Simulation summary

According to PBE, Zn2CdMgO4 (Cm, #8) ((001)-plane biaxial strain: -2%) has a lattice constant a of 12.02 Å, a lattice constant b of 3.304 Å, a lattice constant c of 5.907 Å, a density of 5.242 g/cm³, a mean distance to the nearest neighbour of 2.007 Å and a shortest distance from Cd to its first shell of neighbours of 2.166 Å.
According to PBEsol, Ru3LaSi2 (P6/mmm, #191) (12 GPa) has a lowest optical phonon at the zone centre (negative if imaginary) of -57.17 cm⁻¹.
At the HSE06 level, AlGa2As2Sb (I-4m2, #119) (under biaxial strain of +1% in the (001) plane, other dimensions fixed) shows a theoretical band gap of 0.85 eV.
At the mBJ level, Hf2TiSiO8 (I-4m2) shows a hole mass (harmonic mean over directions) of 6.668 m_e.
At the rev-vdW-DF2 level, Pb2Si6C7Ge (P3m1) (-2.4% biaxial strain in the (0001) plane) shows a density of states within about 0.4 eV of the Fermi level of 0.156 states/eV per atom, an energy relative to the unstrained cell of 18.47 meV/atom and a mean in-plane stress, positive in tension of -8.289 GPa.
According to PBE+D3(BJ), NbV3S4Se4 (P-6m2, #187) has a net moment of 0.22 μB/atom.
According to MEAM (force field), MnFe4 (I4/mmm, #139) has a bulk modulus of 163 GPa.
According to LDA, Zn3HgMgS5 (R3m, #160) has a theoretical band gap of 0.85 eV.
At the PET-OMat-S (machine-learned potential) level, Cu5Mo2Ti3 (P3m1, #156) (5 GPa) shows a volume of 13.9 Å³/atom.
At the LDA level, Si2CO6 (C2, #5) shows a shortest distance from Si to its first shell of neighbours of 1.604 Å and a longest distance from Si to its first shell of neighbours of 1.639 Å.
According to LDA, Nb8C3N5 (Amm2, #38) (ε_[010] = +1.5%, uniaxial) has a density of states within about 0.4 eV of the Fermi level of 0.426 states/eV per atom.
At the vdW-DF level, AlBN2 (Pmma, #51) shows a volume of 12.5 Å³/atom.
At the rev-vdW-DF2 level, BePbF4 (Pnma) (at 1 GPa) shows a longest distance from Pb to its first shell of neighbours of 2.476 Å and a change in volume of -4.973 %.
At the PET-MAD-S 1.6 (machine-learned potential) level, NiMoAl10 (P312) (-1% biaxial strain in the (0001) plane) shows an energy relative to the unstrained cell of 2.221 meV/atom and a mean in-plane stress, positive in tension of -2.571 GPa.
According to LDA, Co6TaTi (P4/mmm, #123) (remark: doubtful: it includes the strain energy of another functional's geometry) has an energy of formation of -0.29 eV/atom.
According to PBEsol, ZnMg2O3 (P63mc, #186) has an energy of formation of -2.30 eV/atom.
According to BLYP, rutile-type silica has an elastic constant C33 of 643.2 GPa, an elastic constant C44 of 219.2 GPa, a Poisson's ratio (Hill average) of 0.198, a longitudinal speed of sound in a polycrystal of 11.15 km/s, a transverse speed of sound in a polycrystal of 6.839 km/s and an elastic Debye temperature of 1109 K. Measurements on it find a C33 of 776 GPa (stishovite (rutile structure), 298 K), a C44 of 252 GPa (stishovite (rutile structure), 298 K), a Poisson's ratio of 0.217 (single crystal, Hill average of measured single-crystal constants), a longitudinal speed of sound of 11.78 km/s (polycrystal, ultrasonic), a transverse speed of sound of 7.36 km/s (stishovite, 298 K, isotropic average from elastic moduli) and a Debye temperature of 1152 K (stishovite, 298 K).
At the HSE06@PBE level, CsNaGeCl6 (F-43m, #216) (under biaxial strain of +1.6% in the (110) plane, other dimensions fixed) shows a theoretical smallest direct gap of 2.797 eV.
At the PBEsol level, NiCu5 (P-6m2, #187) shows a density of states within about 0.2 eV of the Fermi level of 0.471 states/eV per atom and a largest spin moment on one atom of 0.094 μB.
According to LDA, PtTiSe4 (P-3m1, #164) ((0001)-plane biaxial strain: -1%) has a density of states within about 0.2 eV of the Fermi level of 0.286 states/eV per atom.
According to PBE+U, FeRbAsO4 (Pna21, #33) has an energy of formation of -1.88 eV/atom.
According to PBEsol, ordered Ge0.625Si0.375 (P3m1, #156) (ε_[1-100] = +3.6%, uniaxial) has a lattice constant a of 4.032 Å, a lattice constant c of 12.84 Å, a density of 4.201 g/cm³, a mean distance to the nearest neighbour of 2.408 Å, a shortest distance from Ge to its first shell of neighbours of 2.391 Å and a longest distance from Ge to its first shell of neighbours of 2.473 Å.
According to r2SCAN, ordered W0.75Mo0.25O3 (Amm2, #38) (ε_[010] = +2.4%, uniaxial) has a theoretical band gap of 0.63 eV.
At the HSE06 level, chalcopyrite silver aluminum telluride (+3% [100] uniaxial strain, lateral dimensions fixed) shows a theoretical smallest direct gap of 1.967 eV. In the lab, unstrained AgAlTe2 (I-42d) shows a band gap of 2.27 eV (300 K, room-temperature measurement quoted from Tell et al.).
At the SevenNet-0 (machine-learned potential) level, CuCs2AsI6 (Fm-3m, #225) shows an energy of formation of -0.84 eV/atom.
According to r2SCAN, Th2P2SeS (P21/m, #11) (4 GPa) has a density of states within about 0.4 eV of the Fermi level of 0.237 states/eV per atom.
According to SevenNet-0 (machine-learned potential), In2EuSiGe (I4mm, #107) (remark: without LO-TO splitting) has a top optical phonon of 266 cm-1.
According to r2SCAN, TiSnO3 (Amm2, #38) has a theoretical smallest direct gap of 2.135 eV.
According to PBE+D3(BJ), AlB7P8 (Imm2) (at 1.5 GPa) has a longest distance from Al to its first shell of neighbours of 2.063 Å and a change in volume of -4.463 %.
At the LDA level, Al2Se3 (aluminum selenide) (R-3c, #167) shows a theoretical band gap of 1.32 eV. Experiment gives Al2Se3 (defect wurtzite, P63mc) a band gap of 3.1 eV (300 K).
According to PBEsol, CuNiCo (Imm2, #44) (+2.4% shear, axes [010] and [100]) has a net moment of 0.75 μB/atom.
According to LDA, Zn3CTe (Pmmm, #47) (lattice fixed to that of Zn3CSe) has a mean distance to the nearest neighbour of 2.110 Å and a mean distance from the Te site to its 4 nearest neighbours of 2.552 Å.